At the r²SCAN+U level, gadolinium nickelate (GdNiO$_{3}$) in Pnma shows a density of 8.08 g/cm³. At the r²SCAN level, BaMg$_{2}$InGa in I4mm shows a unscreened plasma energy of free electrons of 4.58 eV, a least unscreened plasma energy over polarisations of 4.19 eV, a lowest plasmon of 10.58 eV, a plasmonic quality −ε1/ε2 at 633 nm of 0.30, a sunlight absorbed by an opaque piece of 43 % and a daylight through a 10 nm film of 29 %. At the r²SCAN level, YRe$_{4}$B$_{4}$ in P4$_{2}$/nmc shows a states at the Fermi level of 0.62 per eV per atom. At the r²SCAN shifted to the HSE06 gap level, YAg$_{3}$F$_{6}$ in R$\bar{3}$c shows a refractive index at 589 nm (across c) of 1.66 and a refractive index at 589 nm (along c) of 1.71. At the r²SCAN+SOC level, Na2LaYO4 in P2/m shows a r2SCAN gap with the coupling of 4.40 eV. At the r²SCAN level, ScHfPd$_{2}$Al$_{4}$ in Amm2 shows a mean Bader charge (Sc) of 1.55 e, a mean Bader charge (Hf) of 1.42 e, a mean Bader charge (Pd) of -3.26 e and a mean Bader charge (Al) of 0.89 e. At the r²SCAN level, CrNi$_{5}$ in P$\bar{6}$2m shows a mean Bader basin volume (Cr) of 9.8 Å³. At the r²SCAN level, Y$_{3}$Rh$_{2}$Cu in P4/mmm shows an interband ε2 (3 eV) of 8.5 and an interband ε2 (5 eV) of 10. At the r²SCAN level, Hf$_{3}$VFe$_{8}$ in R3m shows a log moment slope with log volume of 1.09 and a hydrostatic bulk modulus of 152 GPa. According to r²SCAN+rVV10, Cs$_{2}$EuCl$_{4}$ in I4/mmm has a site moments (Eu) of 6.83 μB. According to r²SCAN, Ho$_{3}$GaS$_{6}$ in Cmc2$_{1}$ has a mean Bader basin volume (Ho) of 15.4 Å³, a mean Bader basin volume (Ga) of 12.8 Å³ and a mean Bader basin volume (S) of 27.6 Å³. At the r²SCAN level, V$_{3}$Rh$_{2}$Pt$_{3}$ in Immm shows a largest spin moment within a sphere of 1.63 μB. At the HSE level, cubic gadolinium(III) oxide shows a theoretical least direct gap of 5.18 eV. Experimentally, Gd2O3 (C2/m) has an optical gap of 5.1 eV (roughly, at an unstated temperature, by electron energy-loss spectroscopy, on a thinned polycrystal). According to r²SCAN, Ta$_{8}$W in I4/mmm has a bulk modulus of 213 GPa. According to r²SCAN+rVV10, Rb$_{3}$CrS$_{3}$ in P$\bar{1}$ has a magnetisation of 0.084 T. According to r²SCAN, TiCrSi$_{4}$ in P2 has a states at the Fermi level per eV per atom of its element (Ti 3d) of 0.71, a states at the Fermi level per eV per atom of its element (Cr 3d) of 0.80 and a states at the Fermi level per eV per atom of its element (Si 3p) of 0.084.